Calculated properties

ZrO2 (Pbcn) by PBEsol → direction-averaged optical dielectric constant 5.174, directionally averaged long-wavelength refractive index 2.275; vs measured: ZrO2 (cubic, Fm-3m): refractive index 2.1503 (at 643.847 nm, 298 K, yttria-stabilised cubic zirconia); ZrO2 (phase not stated): electronic permittivity 4.8 (from refractive index squared)
zinc telluride by LDA (remark: doubtful) → direction-averaged optical dielectric constant 9.155, directionally averaged long-wavelength refractive index 3.026; vs measured: electronic permittivity 7.28, refractive index 2.72 (zincblende, at 2870 nm)
AlInN₂ (R-3m), +2.25% strain applied along the [0001] axis by PBEsol → direction-averaged optical dielectric constant 7.429
W2SSe3 (Pmn21), -1.5% biaxial strain in the (001) plane by PBE+D3(BJ) (remark: doubtful) → direction-averaged optical dielectric constant 12.73, directionally averaged long-wavelength refractive index 3.568
Mg₂ZrTiO₆ (P4mm) by PBEsol → direction-averaged optical dielectric constant 4.013, directionally averaged long-wavelength refractive index 2.003, birefringence Δn (n_e − n_o) -0.030
rock-salt sodium hydride by PBEsol → direction-averaged optical dielectric constant 3.261, directionally averaged long-wavelength refractive index 1.806, birefringence Δn (n_e − n_o) 0.000; vs measured: refractive index 1.47 (B1, at 589 nm)
Zn4Te3S (P-43m), -2.4% biaxial strain in the (001) plane by PBEsol (remark: doubtful) → direction-averaged optical dielectric constant 8.588
magnesia, (111) in-plane biaxial strain of +4.5% by PBEsol → direction-averaged optical dielectric constant 3.280, directionally averaged long-wavelength refractive index 1.811, birefringence Δn (n_e − n_o) -0.022; vs measured: unstrained MgO (Fm-3m): electronic permittivity 3.01, refractive index 1.7 (approximate)
SnGeO₄ (I4₁md) by PBEsol (remark: doubtful) → direction-averaged optical dielectric constant 4.630, directionally averaged long-wavelength refractive index 2.152
sodium niobium oxide (R3m) by PBEsol → direction-averaged optical dielectric constant 5.188
LiICl₂ (R-3m) by LDA → direction-averaged optical dielectric constant 3.407, directionally averaged long-wavelength refractive index 1.846
Ca₂VN₃ (C2/c), (001) in-plane biaxial strain of +2.25% by r²SCAN+D3(BJ)-ATM → direction-averaged optical dielectric constant 6.298, directionally averaged long-wavelength refractive index 2.510
t-hafnia by PBE → direction-averaged optical dielectric constant 4.982, directionally averaged long-wavelength refractive index 2.232, birefringence Δn (n_e − n_o) -0.088; vs measured: HfO2 (phase not stated): electronic permittivity 4 (from refractive index squared), refractive index 2.08 (at 600 nm, 298 K)
Ba₂ZrPbO₆ (I4/m) by PBEsol → direction-averaged optical dielectric constant 5.309, directionally averaged long-wavelength refractive index 2.304, birefringence Δn (n_e − n_o) 0.025, lowest Γ-point phonon frequency excluding acoustic modes (imaginary reported as negative) 15.75 cm^-1
MgS₂ (R-3m), +3% [0001]/[1-100] shear strain by PBEsol (remark: doubtful) → direction-averaged optical dielectric constant 6.281, directionally averaged long-wavelength refractive index 2.506
thallium(I) chloride (Fm-3m), +1.5% [110]/[001] shear strain by PBE → direction-averaged optical dielectric constant 4.082; vs measured: unstrained TlCl (Pm-3m): electronic permittivity 4.76 (293 K)